| compound | symmetry | case | theory | remark | conduction band minimum below the vacuum level [eV] | experiment |
|---|---|---|---|---|---|---|
| rhombohedral InSe | R3m, no. 160 | freestanding sheet, thickness of 3 layers | rSCAN | - | 4.60 | InSe (layered, R3m): electron affinity = 4.45 eV (few layers) |
| rhombohedral PbCdTe2 | R-3m, no. 166 | (11-20) facet, 4.5 Å thick | RPBE | - | 3.57 | - |
| orthorhombic ordered Mg0.8Cd0.2O | Immm, no. 71 | (010) facet, 8.8 Å thick | HSE06 | - | 2.51 | - |
| GaSe | - | freestanding sheet | r²SCAN | - | 3.59 | - |
| berndtite (SnS2) | P-3m1, no. 164 | freestanding sheet, thickness 1 layer | LDA | - | 5.42 | SnS2 (P-3m1): electron affinity = 4.16 eV (single crystal, 300 K, slight surface contamination, possible band bending, XPS and IPES) |
| GeBi2Te4 | R-3m | sheet, 2 layers | LDA | - | 4.47 | - |
| monoclinic YIn2GaN4 | Cm, no. 8 | (010) facet, 3.6 Å thick | PBE | - | 2.76 | - |
| ordered Al0.75Ga0.25Te0.5Se0.25S0.25 | - | freestanding sheet | PBE+D3 | - | 3.76 | - |
| trigonal ordered Cd0.5Zn0.5S | P3m1, no. 156 | (11-20) facet, 6.0 Å thick | PBE | - | 3.89 | - |
| WTe2 | - | freestanding sheet | optB86b-vdW | - | 3.65 | - |
| gamma-Y2Si2O7 | - | (010) facet, 10.8 Å thick | HSE06@PBE | - | 1.93 | - |
| Sn2S3Se | Pmc21 | sheet, 2 layers | PBE+D3 | doubtful | 5.22 | - |